First-principles data

Formula; Symmetry; Theory; Remark; Result; experiment
CPd16; Im-3m, #229; r2SCAN meta-GGA; the magnetic order is undecided; "highest magnetic moment on any atom 0.25 Bohr magnetons; net magnetization 0.14 T; spin polarization ratio at the Fermi energy (absolute value) 48 %; energy of the lowest non-ferromagnetic order relative to the ferromagnetic state 3.4 meV per magnetic atom"; -
iron(III) vanadate-IV; -; r2SCAN+U; -; "highest magnetic moment on any atom 3.90 Bohr magnetons; net magnetization 0.00 T; energy of the lowest non-ferromagnetic order relative to the ferromagnetic state -28 meV per magnetic atom"; FeVO4 (P-1): ordered moment 4.51 μB (for Fe, the largest of three sites, along the ellipse's major axis, at 2 K, by neutron diffraction)
O4TaZr; P21/c, #14; HSE06 hybrid DFT; -; "highest magnetic moment on any atom 0.35 Bohr magnetons; net magnetization 0.00 T; energy of the lowest non-ferromagnetic order relative to the ferromagnetic state -20 meV per magnetic atom"; -
Hf2TcFe3; P63/mmc; r2SCAN meta-GGA; -; "highest magnetic moment on any atom 2.49 Bohr magnetons; net magnetization 0.00 T; spin polarization ratio at the Fermi energy (absolute value) 0.00 %; energy of the lowest non-ferromagnetic order relative to the ferromagnetic state -9 meV per magnetic atom"; -
Ti6Zn7; R-3m, #166; r2SCAN meta-GGA; the magnetic order is undecided; "highest magnetic moment on any atom 1.11 Bohr magnetons; net magnetization 0.00 T; spin polarization ratio at the Fermi energy (absolute value) 0.00 %; energy of the lowest non-ferromagnetic order relative to the ferromagnetic state -3 meV per magnetic atom"; -
Fe2Si2Y; I4/mmm, #139; r2SCAN meta-GGA; -; "highest magnetic moment on any atom 2.60 Bohr magnetons; net magnetization 0.75 T; spin polarization ratio at the Fermi energy (absolute value) 14 %; energy of the lowest non-ferromagnetic order relative to the ferromagnetic state 37 meV per magnetic atom"; -
Lu2Mn12P7; P-6, #174; r2SCAN meta-GGA; -; "highest magnetic moment on any atom 3.68 Bohr magnetons; net magnetization 0.00 T; spin polarization ratio at the Fermi energy (absolute value) 0.00 %; energy of the lowest non-ferromagnetic order relative to the ferromagnetic state -62 meV per magnetic atom"; -
Al7O48ReY24; P1, #1; r2SCAN meta-GGA; the magnetic order is undecided; "highest magnetic moment on any atom 0.72 Bohr magnetons; net magnetization 0.02 T; energy of the lowest non-ferromagnetic order relative to the ferromagnetic state 0.0 meV per magnetic atom"; -
Al3TaZr4; I4/mcm, #140; r2SCAN meta-GGA; -; "highest magnetic moment on any atom 0.36 Bohr magnetons; net magnetization 0.00 T; spin polarization ratio at the Fermi energy (absolute value) 0.00 %; energy of the lowest non-ferromagnetic order relative to the ferromagnetic state -11 meV per magnetic atom"; -
CCPSe; P21/c, #14; r2SCAN+rVV10; the magnetic order is undecided; "highest magnetic moment on any atom 2.89 Bohr magnetons; net magnetization 0.15 T; energy of the lowest non-ferromagnetic order relative to the ferromagnetic state 0.0 meV per magnetic atom"; -
LiV4O10; P-1; r2SCAN+U; the magnetic order is undecided; "highest magnetic moment on any atom 0.60 Bohr magnetons; net magnetization 0.06 T; energy of the lowest non-ferromagnetic order relative to the ferromagnetic state 0.0 meV per magnetic atom"; -
AlCoU; P-62m, #189; r2SCAN meta-GGA; -; "highest magnetic moment on any atom 1.79 Bohr magnetons; net magnetization 0.39 T; spin polarization ratio at the Fermi energy (absolute value) 1 %"; -
Al7Cu8MnO16; C2/m, #12; B3LYP; the magnetic order is undecided; "highest magnetic moment on any atom 3.32 Bohr magnetons; net magnetization 0.14 T; energy of the lowest non-ferromagnetic order relative to the ferromagnetic state 0.0 meV per magnetic atom"; -
MnNb3Se8; P63/mmc, #194; r2SCAN+rVV10; -; "highest magnetic moment on any atom 2.97 Bohr magnetons; net magnetization 0.00 T; energy of the lowest non-ferromagnetic order relative to the ferromagnetic state -16.4 meV per magnetic atom"; -
CuRh2O4; I41/amd; HSE06 hybrid DFT; -; "highest magnetic moment on any atom 0.72 Bohr magnetons; net magnetization 0.00 T; energy of the lowest non-ferromagnetic order relative to the ferromagnetic state -4 meV per magnetic atom"; ordered moment 0.56 μB (for Cu, reduced by quantum fluctuations, at 4 K, by neutron diffraction, on a powder)
C2CrSc; P63/mmc, #194; r2SCAN meta-GGA; -; "highest magnetic moment on any atom 1.20 Bohr magnetons; net magnetization 0.00 T; spin polarization ratio at the Fermi energy (absolute value) 0.00 %; energy of the lowest non-ferromagnetic order relative to the ferromagnetic state -71 meV per magnetic atom"; -
Fe3GaNi4; I4/mmm, #139; r2SCAN meta-GGA; -; "highest magnetic moment on any atom 3.02 Bohr magnetons; net magnetization 1.43 T; spin polarization ratio at the Fermi energy (absolute value) 40 %; energy of the lowest non-ferromagnetic order relative to the ferromagnetic state 36 meV per magnetic atom"; -
Co4Fe5; I4/mmm, #139; r2SCAN meta-GGA; -; "highest magnetic moment on any atom 3.02 Bohr magnetons; net magnetization 2.44 T; spin polarization ratio at the Fermi energy (absolute value) 40 %; energy of the lowest non-ferromagnetic order relative to the ferromagnetic state 207 meV per magnetic atom"; -
Al3Co7; C2/m, #12; r2SCAN meta-GGA; -; "highest magnetic moment on any atom 2.19 Bohr magnetons; net magnetization 1.08 T; spin polarization ratio at the Fermi energy (absolute value) 36 %; energy of the lowest non-ferromagnetic order relative to the ferromagnetic state 45 meV per magnetic atom"; -
In16MoNb15O48; P1, #1; r2SCAN+rVV10; the magnetic order is undecided; "highest magnetic moment on any atom 0.45 Bohr magnetons; net magnetization 0.01 T; energy of the lowest non-ferromagnetic order relative to the ferromagnetic state 0.0 meV per magnetic atom"; -
MnSe4Si2; R-3m, #166; r2SCAN+rVV10; -; "highest magnetic moment on any atom 4.06 Bohr magnetons; net magnetization 0.00 T; spin polarization ratio at the Fermi energy (absolute value) 0.00 %; energy of the lowest non-ferromagnetic order relative to the ferromagnetic state -18 meV per magnetic atom"; -
Ga6Sc5; Cmmm, #65; r2SCAN meta-GGA; the magnetic order is undecided; "highest magnetic moment on any atom 0.13 Bohr magnetons; net magnetization 0.05 T; spin polarization ratio at the Fermi energy (absolute value) 28 %; energy of the lowest non-ferromagnetic order relative to the ferromagnetic state 4 meV per magnetic atom"; -
Ba17Cr12S36Sn; P1, #1; HSE06 hybrid DFT; the magnetic order is undecided; "highest magnetic moment on any atom 2.90 Bohr magnetons; net magnetization 0.04 T; energy of the lowest non-ferromagnetic order relative to the ferromagnetic state -16 meV per magnetic atom"; -
Fe6O15Ti4; P-1, #2; r2SCAN+U; the magnetic order is undecided; "highest magnetic moment on any atom 3.92 Bohr magnetons; net magnetization 0.71 T; energy of the lowest non-ferromagnetic order relative to the ferromagnetic state -50 meV per magnetic atom"; -